Calculated properties

With r²SCAN, we obtain for Zr<sub>5</sub>TaZn<sub>4</sub> (P4/mmm) a unit-cell edge length a of 3.325 Å and a unit-cell parameter c of 17.08 Å. Calculations on Ag substituting for Pd (next to 6 Cu and 8 Pd) in Pd<sub>7</sub>Cu<sub>4</sub>Ga (P-3m1) (1 out of 21) with r²SCAN yield a unit-cell edge length a of 4.270 Å, a unit-cell parameter c of 10.47 Å, a doped-site bond distance d<sub>avg</sub>, averaged over the 14 nearest neighbours of 2.801 Å and a ΔV<sub>atom</sub>/V<sub>atom</sub> of 0.406 %. With r²SCAN, we obtain for P substituting for Se (site 1 of 3) in a sheet of Hf<sub>2</sub>PtS<sub>3</sub>Se<sub>3</sub> (1 out of 9) a unit-cell edge length a of 3.640 Å, a b lattice parameter of 18.43 Å, a height difference Δz between the highest and lowest atoms of 3.347 Å, a doped-site bond distance d<sub>avg</sub>, averaged over the 3 nearest neighbours of 2.533 Å and a per-atom area change ΔA/A<sub>0</sub> of -1.532 %. With r²SCAN, we obtain for Co substituting for Ir in Ba<sub>6</sub>IrPt<sub>2</sub> (R-3) (1 out of 4) a unit-cell edge length a of 7.857 Å, a unit-cell parameter c of 22.34 Å, a doped-site bond distance d<sub>avg</sub>, averaged over the 6 nearest neighbours of 3.074 Å and a ΔV<sub>atom</sub>/V<sub>atom</sub> of -0.438 %. With r²SCAN, we obtain for HfMoCr<sub>4</sub> (F-43m) a unit-cell edge length a of 6.908 Å. With HSE06, we obtain for vanadium substituting for Zr in polar orthorhombic zirconia (1 out of 16) a unit-cell edge length a of 5.287 Å, a b lattice parameter of 5.034 Å, a unit-cell parameter c of 5.075 Å, a doped-site bond distance d<sub>avg</sub>, averaged over the 7 nearest neighbours of 2.117 Å and a ΔV<sub>atom</sub>/V<sub>atom</sub> of -0.289 %. With HSE06, we obtain for Na<sub>2</sub>ZrGe<sub>2</sub>O<sub>7</sub> (P-1) a unit-cell edge length a of 5.644 Å, a b lattice parameter of 6.672 Å and a unit-cell parameter c of 9.191 Å. With r²SCAN, we obtain for Ti<sub>5</sub>Al<sub>2</sub>C<sub>3</sub> MAX phase a unit-cell edge length a of 3.067 Å and a unit-cell parameter c of 48.49 Å. In the lab, Ti5Al2C3 (R-3m) shows a = 3.064, c = 48.23 Å (powder, X-ray diffraction).